DFT results

La₂NScSn (P4/mmm) was studied in PET-OMAD-S (machine-learned potential), where its bulk modulus B equals 76 GPa. Al₂Ga₂Se₃Te₃ (Cm) was studied in vdW-DF3-opt2 (remark: doubtful), where its CBM effective mass equals 0.33 m_0. Cu₂SSe₃SiZn (Cm) (+1.6% biaxial strain in the (001) plane) was studied in HSE06 hybrid DFT (remark: without LO-TO splitting), where its top zone-centre optical mode equals 465 cm-1. Measurements on NbN (Fm-3m) find a plasma energy of 9.15 eV (film, Drude-Lorentz fit to a published dielectric function). WC-type NbN (P-6m2) was studied in DFT-LDA (remark: doubtful), where its unscreened plasma energy in the basal plane equals 1.900 eV. Within HSE06 hybrid DFT, CaLaAgGa (F-43m) (on the lattice of CaLaCuGa) is found to have a D(E) averaged from about 0.2 eV below to about 0.2 eV above E_F of 0.514 states/eV per atom and an average band velocity magnitude at E_F of 5.216 10⁵ m/s. Within HSE06 hybrid DFT, CuSn₂ (Pnnm) (on the lattice of AuSn2) is found to have a theoretical energy gap of 0.0 eV. Within PET-OMat-S (machine-learned potential), O₄VZr (Pc) (remark: without LO-TO splitting) is found to have a top zone-centre optical mode of 702 cm-1. Within r2SCAN meta-GGA, CsNO₂ (Cm) is found to have a theoretical energy gap of 3.0 eV.